According to optB88-vdW, K2SnP2 (#72) has a volume of 31.3 Å³ per atom.
According to r2SCAN, LiSr2Zn2Ga (#187) has a volume of 26.0 Å³ per atom.
According to r2SCAN+rVV10, Al(N3)Cl2 (#12) has a volume of 17.6 Å³ per atom.
According to PBEsol, W(PO4)N (#36) has a volume of 14.4 Å³ per atom.
At the r2SCAN+rVV10 level, RbSb (#19) shows a volume of 41.9 Å³ per atom. As measured, RbSb (P212121) has a volume of 42.17 Å³/atom (diffraction).
At the r2SCAN+rVV10 level, MgBr2 (#227) shows a volume of 26.5 Å³ per atom.
According to r2SCAN+U, β-CoO2H has a volume of 7.6 Å³ per atom. In the lab, CoO2H (P63/mmc) shows a volume of 7.77 Å³/atom (diffraction).
At the r2SCAN level, K2HgSnS4 (#121) shows a volume of 25.9 Å³ per atom.
According to r2SCAN, Ca3Pd (#62) has a volume of 31.5 Å³ per atom.
At the r2SCAN+rVV10 level, La4B2N5 (#12) shows a volume of 14.8 Å³ per atom.
At the r2SCAN+rVV10 level, Sb3AsO6 (R-3m) shows a volume of 16.8 Å³ per atom.
At the r2SCAN+rVV10 level, NaAsS2 (Pm) shows a volume of 22.0 Å³ per atom. Experimentally, NaAsS2 (P21/c) has a volume of 23.00 Å³/atom (diffraction).